DFT results

vaterite-type YBO3 in C2/c | r2SCAN | energy of formation: -3.4 eV per atom
Ta$_4$KBTe$_4$ in No. 46 | r2SCAN | shear modulus: 11 GPa | Young's modulus: 29 GPa
HfNiF$_7$ in No. 4 | r²SCAN+rVV10 (remark: the magnetic order is undecided) | net moment: 0.3 μB per atom
SnLa in No. 63 | r2SCAN | bulk modulus: 57 GPa
TiNiSi-type SnPtLa | HSE06 | computed band gap: 0.0 eV
Y7MnSc4N12 in Cm, No. 8 | r²SCANh | volume: 13 Å³ per atom
CaHg2Cl6 in P42/mnm | HSE06 | computed band gap: 2.8 eV
Ce11BiO24 in P2/m, No. 10 | r2SCAN | computed band gap: 0.7 eV
GaFe$_6$Ge in No. 225 | r2SCAN | density: 8.16 g/cm³ | energy above competing phases: -2 meV/atom | cohesive energy: 4.44 eV/atom | states at Fermi level: 0.43 per eV per atom
MoTi$_8$C$_6$Sb$_2$ in No. 7 | r2SCAN | bulk modulus: 165 GPa
Mo$_2$TiMnMg$_2$Sr$_2$Ba$_4$O$_{18}$ in No. 71 | r²SCAN+U | net moment: 0.0 μB per atom
As$_2$O$_3$ (arsenic trioxide) in No. 56 | r2SCAN | volume: 16 Å³ per atom [lab value: As2O3 (P21/c): volume 16.56 Å³/atom (diffraction)]
CsAsSe$_6$ in No. 31 | r²SCAN+rVV10, with faces that a learned potential relaxed and DFT didn't | formation energy of a 5 nm particle, from slabs that a learned potential relaxed and DFT didn't: -0.270 eV per atom
Cu$_2$ZnSnS$_4$ (CZTS) in No. 31 | HSE06 | computed least direct gap: 1.34 eV | computed band gap with spin-orbit coupling: 1.34 eV | density: 4.51 g/cm³ | energy above competing phases: 7 meV/atom [lab value: Cu2ZnSnS4 (tetragonal, I-4): density 4.49 g/cm³ (directly measured density)]
Al$_3$Ni$_5$Mn$_4$(01$\bar{1}$4) surface in No. 156 | r2SCAN | surface energy: 1.8 J/m²
PdCd$_7$Cu$_{16}$Si$_8$Te$_8$S$_{24}$ in No. 8 | r²SCAN with spin-orbit coupling | spin splitting at the valence edge in r2SCAN: 7 meV | spin splitting at the conduction edge in r2SCAN: 0.000 meV | linear coefficient of the conduction edge's spin splitting in r2SCAN: 0.10 eV Å | share of Rashba's pattern in the conduction edge's spins in r2SCAN: 16 % | share of the conduction edge's spins on one axis in r2SCAN: 75 %